Benchmark for C6H10CdCl4N2 (P21/c)

### Volume
| source | value | notes |
|---|---|---|
| r2SCAN+rVV10 | 12.02 Å³/atom | calculated |
| expt. | 12.26 Å³/atom | 296 K, diffraction |